First-principles data

[LAK] fcc Er (remark: doubtful): average volume per atom = 33.9 Å³ per atom [observed: Er (P63/mmc): volume 30.64 Å³/atom (diffraction)]
[GGA-PBEsol] orthorhombic Zn2SiO4 (Pbam): average volume per atom = 9.2 Å³ per atom [observed: Zn2SiO4 (R-3): volume 12.52 Å³/atom (diffraction)]
[PBE+D3(BJ)] orthorhombic ordered W0.75Mo0.25SSe (Pmm2), +2% biaxial strain in the (010) plane: average volume per atom = 19.2 Å³ per atom
[GGA-PBEsol] cubic HgFe2S4 (Fd-3m): average volume per atom = 16.8 Å³ per atom
[PET-MAD-S 1.6 (machine-learned potential)] orthorhombic ordered Sn0.5Ge0.5O2 (Cmmm): average volume per atom = 10.7 Å³ per atom
[r²SCAN] wurtzite AlN, +2% uniaxial strain along [11-20]: average volume per atom = 10.5 Å³ per atom [observed: unstrained AlN (P63mc): volume 10.43 Å³/atom (diffraction)]
[MACE-MPA-0 (machine-learned potential)] orthorhombic Fe2Co2PdNi3 (Pmm2): average volume per atom = 11.9 Å³ per atom
[GGA-PBEsol] cubic Li2AuSb (F-43m), +2.4% uniaxial strain along [111]: average volume per atom = 17.5 Å³ per atom [observed: unstrained Li2AuSb (F-43m): volume 16.71 Å³/atom (diffraction)]
[PET-OMAD-S (machine-learned potential)] MgCd2Zn2Te5 (Imm2), +2% biaxial strain in the (001) plane: average volume per atom = 31.9 Å³ per atom
[GGA-PBEsol] orthorhombic Sr2BiTaO6 (Pmm2): average volume per atom = 16.7 Å³ per atom
[AM05] orthorhombic ordered Ba4BiAs0.5P0.5 (Amm2): average volume per atom = 39.5 Å³ per atom
[MACE-MPA-0 (machine-learned potential)] h-MgO (P63/mmc), +1.5% uniaxial strain along [0001]: average volume per atom = 11.3 Å³ per atom [observed: unstrained MgO (Fm-3m): volume 9.34 Å³/atom (300 K, diffraction)]